Calculated properties

crystal  space group  case  theory  remark  result  measured
CoNiAl2  P4/mmm  (110) surface, 10.2 Å film  DFT (LDA)  -  density of states within about 0.2 eV of the Fermi level 0.612 states/eV per atom; largest spin moment on one atom 0.002 μB  -
VMoN2  P-6m2  Ru substituting for Mo, 1 in 8  DFT-PBEsol  -  substitution energy 2.1 eV  -
willemite-II Si3N4  I-43d  Ga substituting for Si, 1 in 12  WC  -  net spin moment of the cell 1 μB; largest spin moment on one atom 0.037 μB  -
zirconium trichloride  P63/mcm  -  PBE+D3(BJ)  -  lattice constant a 6.308 Å; lattice constant c 5.997 Å  a = 6.36 Å (β-TiCl3 type, X-ray diffraction)
β-germanium nitride  -  neutral vacancy on the Ge sublattice (V_Ge), 28-atom cell, Ge-rich  AM05  doubtful: it includes the strain energy of another functional's geometry  formation energy 8.8 eV  -
CsKS  F-43m  (110) face, 13.7 Å film  HSE06@PBE  -  electron affinity 1.3 eV  -
NbWS2Se2  Cm  sheet, 2 layers  DFT-r2SCAN  -  density of states within about 0.2 eV of the Fermi level 0.477 states/eV per atom  -
RhPd2  P-3m1  -  DFT-PBE  -  lattice constant a 2.765 Å; lattice constant c 6.744 Å; density 11.74 g/cm³; mean distance to the nearest neighbour 2.739 Å; shortest distance between two atoms 2.739 Å  -
magnesium orthosilicate  Pbam  (010) face, 13.2 Å film  DFT-PBEsol  -  calculated band gap 3.7 eV  bulk Mg2SiO4 (forsterite, Pnma): band gap = 8.4 eV (single crystal)
HfTiO4  C2/m  neutral H interstitial, 36-atom cell  DFT-PBEsol  -  largest shift of a host atom 0.377 Å  -
chromium gallium carbide MAX phase  P63/mmc  -  WC  -  density of states within about 0.4 eV of the Fermi level 0.930 states/eV per atom  -
ordered InP0.5Sb0.5  P3m1  -  DFT-PBE  -  shear modulus (Hill average) 22.12 GPa; Young's modulus (Hill average) 56.94 GPa; elastic constant C11 74.87 GPa; elastic constant C12 32.83 GPa; elastic constant C13 23.33 GPa; elastic constant C33 92.94 GPa  -
awaruite (FeNi3)  -  -  PET-OMat-S (machine-learned potential)  -  volume 11 Å³ per atom  volume = 11.14 Å³/atom (diffraction)
ordered FeTe0.5S1.5  Pm  -  DFT-PBEsol  -  formation energy -0.5 eV per atom  -
WMo2VS8  Pmm2  -  r2SCAN+rVV10  doubtful: it includes the strain energy of another functional's geometry  formation energy -1.0 eV per atom  -
CoCuAl4  P4/mmm  -  DFT-PBE  -  density of states within about 0.4 eV of the Fermi level 0.464 states/eV per atom  -
ordered AlSb0.25As0.75  P-43m  -  r2SCAN+D3(BJ)  -  Vickers hardness (empirical estimate) 6.273 GPa; longitudinal speed of sound in a polycrystal 5.709 km/s; transverse speed of sound in a polycrystal 3.258 km/s; elastic Debye temperature 373.2 K  -
ZrSnS2Se2  Cm  2D sheet, 1 layer  PBE+D3(BJ)  -  mean distance to the nearest neighbour 2.591 Å; height between the outermost atoms 3.229 Å; lattice constant a 3.686 Å; lattice constant b 6.544 Å  -
HfZrN2  P-6m2  -  DFT-PBEsol  -  bulk modulus 274 GPa  -
silica  -  film with its surfaces parallel to the (001) planes, about 9 Å thick, with Te for the outermost O  HSEsol  -  calculated smallest direct gap 2.516 eV  -
hexagonal Na3Sb  P63/mmc  Cd substituting for Na (9-fold site), 1 in 18  r2SCAN+D3(BJ)  doubtful  net spin moment of the cell 0.239 μB; largest spin moment on one atom 0.013 μB  -
NiAl4  R-3m  (10-11) face, 4.9 Å film  DFT-PBE  -  density of states within about 0.2 eV of the Fermi level 0.503 states/eV per atom  -
Ta3CN2  Amm2  (010) face, 13.7 Å film  DFT-PBEsol  -  work function 4.5 eV  -
MoW2S6  Cm  -  SevenNet-0+D3(BJ) (machine-learned potential)  -  volume 17 Å³ per atom  -
Sn2SSe  Pmc21  sheet, 1 layer  rev-vdW-DF2  -  mean electron effective mass 0.18 electron masses  -
TaW2C3  P-6m2  (11-20) face, 8.8 Å film  DFT-PBEsol  -  work function 4.5 eV  -
Ga2AlAsSb2  Imm2  (100) face, 8.6 Å film  HSE06@PBE  -  ionization potential 5.0 eV  -
silver chromium disulfide  R3m  (11-20) face, 5.2 Å film  DFT (LDA)  doubtful: it includes the strain energy of another functional's geometry  surface energy 1.0 J/m²  -
B1 potassium chloride  -  neutral vacancy on the Cl sublattice (V_Cl), 32-atom cell  DFT-PBE  -  mean outward shift of the defect site's first shell of neighbours 0.029 Å; largest shift of a host atom 0.029 Å  -
Cu3Ga  P63/mmc  (0001) face, 6.4 Å film  DFT-PBE  -  mean distance to the nearest neighbour 2.614 Å; distance between the film's outermost nuclei 4.712 Å; shortest distance between two atoms 2.610 Å  -
TaNbVN3  P3m1  O substituting for N (next to 3 Nb and 3 V), 16.7% O  DFT-PBE  -  lattice constant a 2.904 Å; lattice constant c 8.507 Å; mean distance from the doped site to its 6 nearest neighbours 2.239 Å; change in volume per atom 1.107 %  -
Sr2Ca2Bi2O  Imm2  (100) face, 9.6 Å film  DFT-HSE06  -  calculated smallest direct gap 0.608 eV  -